First-principles data

| Formula | Symmetry | Case | experiment | Method | Remark | Result |
|---|---|---|---|---|---|---|
| Li$_{2}$Ca$_{3}$N$_{6}$ | P6$_{3}$/mcm, hexagonal | - | - | r2SCAN+rVV10 | - | ratio of the second-greatest to the greatest of the three principal plasma energies 0.38 |
| scheelite zirconium germanate | - | - | - | r²SCAN | - | static dielectric constant 17.1 |
| ordered Hf$_{0.5}$Zr$_{0.5}$O$_{2}$ | P2$_{1}$, monoclinic | - | - | r²SCAN | without LO-TO splitting | highest zone-center phonon 733 cm-1 |
| ZrOS | P213 | - | - | r²SCAN | - | static dielectric constant 17.0 |
| Cs3VS4 | I-43m | - | - | r2SCAN+rVV10 | - | formation energy -1.37 eV/atom |
| Zr2N2ICl | Pmm2 | - | - | r2SCAN+rVV10 | or more | electron mass in the heaviest direction 50 mₑ |
| CaMg$_{2}$P$_{2}$ | P$\bar{3}$m1, trigonal | P vacancy (V$_{P}$) | - | r2SCAN+rVV10, against HSE06's band edges | - | defect's acceptor level, above the valence-band top 2.08 eV; defect's deepest level, from the nearer band edge 0.22 eV |
| KPt2B2 | Cmcm | - | - | r²SCAN | - | formation energy -0.44 eV/atom |
| cubic tantalum nitride | - | - | - | r2SCAN, for the best-conducting or the mean polarisation | - | energy of the lowest plasmon for the best-conducting or the mean polarisation 17.66 eV |
| Cd$_{2}$TiO$_{4}$ | Pbam, orthorhombic | - | - | a calculation of effective masses (r2SCAN on HSE06's structure, without spin-orbit coupling) | - | hole mass in the lightest direction 0.73 mₑ; hole mass in the heaviest direction 2.17 mₑ; holes' distance to the next band at their edge 0.26 eV; electrons' least distance to the next band, among the states near their edge 0.66 eV; holes' least distance to the next band, among the states near their edge 0.15 eV |
| B2 NiSi | Pm-3m | - | - | phonons alone in PBEsol, at 300 K | - | mean free path of electrons at 300 K 5.7 nm |
| La$_{4}$O$_{4}$TeSe | P4/mmm, tetragonal | temperature: 300 | - | GGA-PBEsol | - | lattice thermal conductivity in its best direction at 300 K by the Boltzmann equation in PBEsol 8.29 W/(m K); lattice thermal conductivity in PBEsol at 300 K in the worst direction 2.43 W/(m K); ratio of the lattice thermal conductivity in PBEsol at 300 K in the best direction to that in the worst 3.4; mean lattice thermal conductivity with one isotope of each element at 300 K by the Boltzmann equation in PBEsol 6.42 W/(m K); mean width of the phonons, as a share of their frequency, at 300 K by the Boltzmann equation in PBEsol 1.8 %; free path beyond which half of the heat is carried at 300 K by the Boltzmann equation in PBEsol 13.6 nm |
| YSc$_{3}$Ge$_{2}$C | P4/mmm, tetragonal | - | - | r²SCAN | - | volume 19.9 Å³/atom |
| olivine magnesium orthosilicate | - | - | volume 10.31 Å³/atom (77 K, diffraction) | r²SCAN | - | volume 10.3 Å³/atom |
| K$_{2}$CuSb | Cmcm, orthorhombic | - | - | r2SCAN+rVV10 | - | formation energy -0.39 eV/atom |
| YRh$_{3}$B$_{2}$ | P6/mmm, hexagonal | - | - | GGA-PBEsol | - | magnetic moment 0.00 μB/atom |
| orthorhombic copper monosulfide | Cmcm, orthorhombic | - | - | r2SCAN+rVV10 | - | width of the clear window above the lowest plasmon 0.43 eV; width of the hyperbolic range of photon energy 1.00 eV; chroma C* 15; lightness L* 51; redness a* -4; yellowness b* -14 |
| FeCrO3 | R-3 | - | - | r2SCAN+U | - | largest atomic moment 3.90 μB; magnetisation 0.47 T; lead of parallel spins over the best other order -143.4 meV per magnetic atom |
| LuZnPO | R-3m | - | - | HSE | - | theoretical band gap 1.77 eV |
| Ti$_{3}$CO | Imm2, orthorhombic | - | - | r²SCAN | - | magnetic moment 0.00 μB/atom |
| HgZnGeS4 | I-4 | - | - | r²SCAN | - | hole mass in the heaviest direction 6.55 mₑ; holes' distance to the next band at their edge 0.31 eV; least vertical distance from the electrons' band to the next, near its edge 1.40 eV; holes' least distance to the next band, among the states near their edge 0.00 eV; distance from the electrons' edge to the other spin's 0.00 eV; distance from the holes' edge to the other spin's 0.00 eV |
| Ba$_{2}$ZnAlGe$_{2}$ | P3m1, trigonal | - | - | GGA-PBEsol | - | logarithmic mean energy of the phonons that couple 8.7 meV; London penetration depth without defects 135 nm; coherence length without defects 40 nm; spread of the superconducting gap over the Fermi surface 49 %; product of λ and the phonons' mean square energy 122 meV² |
| InTaO$_{3}$ | R$\bar{3}$, rhombohedral | - | - | r²SCAN | - | theoretical band gap 1.33 eV |
| Ti$_{3}$B$_{2}$C$_{2}$ | R$\bar{3}$m, rhombohedral | compare: mixture | - | PBEsol against the same mixture | - | energy in PBEsol above the mixture of its competing phases 5 meV per atom |
| ZrPI | C2/m, monoclinic | - | - | rev-vdW-DF2 | - | theoretical band gap 0.00 eV |
| CsTlWO$_{4}$ | P$\bar{1}$, triclinic | - | - | r²SCAN | - | density 6.84 g/cm³; energy above competing phases 1 meV/atom; cohesive energy 5.22 eV/atom |
| TlSnF$_{3}$ | Cc, monoclinic | - | - | rev-vdW-DF2 | - | formation energy -2.16 eV/atom |
| CaY$_{5}$As$_{4}$ | P$\bar{3}$m1, trigonal | - | - | r²SCAN | - | volume 28.3 Å³/atom |
| CaBr$_{2}$O$_{4}$ | C2/m, monoclinic | - | - | r²SCAN | - | volume 15.9 Å³/atom |
| Na$_{6}$H(CN$_{2}$)$_{2}$F | P$\bar{3}$m1, trigonal | - | - | HSE | - | volume 13.8 Å³/atom |
| thorium diselenide (ThSe$_{2}$) | Pnma, orthorhombic | - | volume 25.41 Å³/atom (diffraction) | rev-vdW-DF2 | - | volume 25.4 Å³/atom |
| ZrPdSn | F$\bar{4}$3m, cubic | - | - | HSE | - | theoretical band gap 0.67 eV |